Task: estimate the DFT-r2SCAN result for BaNiO3 [#221].
Answer: enthalpy of formation -1.65 eV per atom

Q: What does PET-OMat-S (machine-learned potential) give for ScWB2 [Amm2]?
A: The enthalpy of formation is -0.55 eV per atom.

Q: What does PET-OMat-S (machine-learned potential) give for Cd2Mn [#123] (remark: not the ground state)?
A: The enthalpy of formation is 0.26 eV per atom.

Q: What does DFT-HSE06 give for CuPdSrZn [#160]?
A: The enthalpy of formation is -0.45 eV per atom.

Task: estimate the BEEF-vdW result for ordered Mg0.5Zn0.5O [#59].
Answer: enthalpy of formation -2.07 eV per atom

Q: What does DFT-PBEsol give for Cl8Hg2K2Pd [#12]?
A: The enthalpy of formation is -1.09 eV per atom.

Task: estimate the optB88-vdW result for InLuS3 [#36] (remark: doubtful: it includes the strain energy of another functional's geometry).
Answer: enthalpy of formation -1.50 eV per atom

Q: What does DFT-r2SCAN give for Be3HgSe4 [#215]?
A: The enthalpy of formation is -0.68 eV per atom.

Task: estimate the DFT-PBEsol result for Au3CuLa2Sn4 [#115].
Answer: enthalpy of formation -0.61 eV per atom

Q: What does SevenNet-l3i5 (machine-learned potential) give for ordered NbW0.5Mo0.5 [#225]?
A: The enthalpy of formation is -0.10 eV per atom.

Task: estimate the rVV10 result for Heusler Co2MnGa [Fm-3m].
Answer: enthalpy of formation -0.22 eV per atom
In experiments on it, the formation enthalpy is -120 kJ/mol (powder, 298 K, high-temperature direct synthesis calorimetry).

Task: estimate the DFT-r2SCAN result for Cr3Mo5 [#123].
Answer: enthalpy of formation 0.18 eV per atom

Task: estimate the DFT-HSE06 result for Ta4Mo3 [P6/mmm].
Answer: enthalpy of formation -0.04 eV per atom

Task: estimate the RPA@r2SCAN result for AlH6KRu [#149].
Answer: enthalpy of formation -0.24 eV per atom

Task: estimate the TM result for Fe6O [P-31m].
Answer: enthalpy of formation -0.09 eV per atom

Q: What does r2SCAN+D3(BJ) give for CCl2Se4 [Pna21] (remark: doubtful: it relaxed to a cell whose proportions differ from the given one's by over 8%)?
A: The enthalpy of formation is 0.01 eV per atom.

Q: What does DFT-PBEsol give for ordered Zn0.5Hg0.5S0.75Te0.25 [#47]?
A: The enthalpy of formation is -0.14 eV per atom.

Task: estimate the PBEsol+D3(BJ) result for AgCuS [#46] (remark: doubtful: it includes the strain energy of another functional's geometry).
Answer: enthalpy of formation -0.03 eV per atom

Task: estimate the SevenNet-0 (machine-learned potential) result for Sb2CuCS2 [P3m1] (remark: doubtful: it relaxed to a cell whose proportions differ from the given one's by over 8%).
Answer: enthalpy of formation 0.41 eV per atom

Task: estimate the DFT-r2SCAN result for Co4Hf8Sb3Sn [#8].
Answer: enthalpy of formation -0.45 eV per atom

Task: estimate the PET-OMat-S (machine-learned potential) result for CLaMn2Si2Y [#8].
Answer: enthalpy of formation -0.60 eV per atom

Task: estimate the DFT-PBEsol result for Ba2CaRuSe6 [I4/m].
Answer: enthalpy of formation -1.12 eV per atom

Task: estimate the DFT-r2SCAN result for GaIn2N3Ti9 [#164].
Answer: enthalpy of formation -1.01 eV per atom

Q: What does DFT-r2SCAN give for ordered HfS0.5Se0.5Te [#25] (remark: doubtful: it includes the strain energy of another functional's geometry)?
A: The enthalpy of formation is -1.10 eV per atom.